Computed values

La<sub>10</sub>OSe<sub>14</sub> [#142] / rev-vdW-DF2 / volume per atom 26.5 Å³ per atom; vs experiment: volume 26.70 Å³/atom (293 K, diffraction)
Heusler Co<sub>2</sub>TiSn / HSEsol / cell length a 6.018 Å; vs experiment: a = 6.07 Å (L2_1 full Heusler)
fluorite TbO2 [Fm-3m], 4f electrons in the valence / r2SCAN+rVV10 (remark: in its own antiferromagnetic order) / net magnetic moment μ 0.00 Bohr magnetons per atom
PrPt [#62] / MS2 / cell length a 7.333 Å / unit-cell edge length b 4.563 Å / c-axis length 5.684 Å
K2CrO4 [Pnma] / PET-OMat, harmonic, on a structure that the potential relaxed and DFT didn't (remark: without LO-TO splitting) / ω<sub>max</sub>(Γ) 930 cm⁻¹
L12 PtCu<sub>3</sub> / MACE-MPA-0 (a learned potential that was trained on PBE), at its own relaxed structure and not DFT's / volume per atom 13.0 Å³ per atom
2H-WSe<sub>2</sub> / BLYP (remark: it relaxed far from the starting structure) / highest Γ-point phonon frequency including LO-TO splitting 281 cm⁻¹
Na<sub>2</sub>ZnGe<sub>2</sub>S<sub>6</sub> [#9], r2SCAN-optimized structure / G₀W₀@r2SCAN / calculated E<sub>gap</sub> 4.18 eV; vs experiment: band gap 3.25 eV
Na<sub>2</sub>Ti<sub>6</sub>O<sub>13</sub> [#12] / PBEsol / formation energy from the elements -2.97 eV atom⁻¹; vs experiment: formation enthalpy -6320 kJ/mol (powder, 298.15 K, hydrofluoric acid solution calorimetry)
rhombohedral Bi<sub>2</sub>Te<sub>3</sub> / r2SCAN+D3 / static k value 74.6; vs experiment: static permittivity 75 (along c)
fcc Cu / r2SCAN+D3 / bulk modulus K 176 GPa; vs experiment: bulk modulus 137 GPa
rock-salt BaSe [Fm-3m] / PBE0 / static k value 12.4; vs experiment: static permittivity 10.7